DFT results

| crystal | symmetry | functional | remark | result | experiment |
|---|---|---|---|---|---|
| Ta4Te5S3 | Cm | r2SCAN+rVV10 | - | mean density of states in a window of roughly ±0.4 eV centred on E_F 0.588 states/eV per atom | - |
| Nb2Mn3Au | P63/mmc | PBEsol+SOC | - | computed electronic band gap 0.00 eV | - |
| CaAlF5 | Immm | SevenNet-0 (machine-learned potential) | - | shear modulus (VRH average) 36.55 GPa; Young's modulus (Voigt–Reuss–Hill average) 95.06 GPa; highest Γ-point phonon frequency of the simulation cell 641.5 1/cm; VRH Poisson's ratio 0.300; longitudinal wave velocity of the polycrystalline aggregate 6.786 km/s; S-wave velocity of the polycrystalline material 3.625 km/s | - |
| geversite (PtSb2) | - | r2SCAN | - | cell volume per atom 22.9 Å³/atom | volume 22.28 Å³/atom (diffraction) |
| Ir2Cu5 | R-3m | optPBE-vdW | - | enthalpy of formation 0.05 eV per atom | - |
| Au7AgCoSn3 | Imm2 | HSE06 | doubtful | magnetization M 0.15 Bohr magnetons per atom | - |
| Ta2W2Co | I4/mmm | LDA | not the ground state | computed electronic band gap 0.00 eV | - |
| RbKCu4Cl4I2 | Pm | SG4 | - | enthalpy of formation -0.86 eV per atom | - |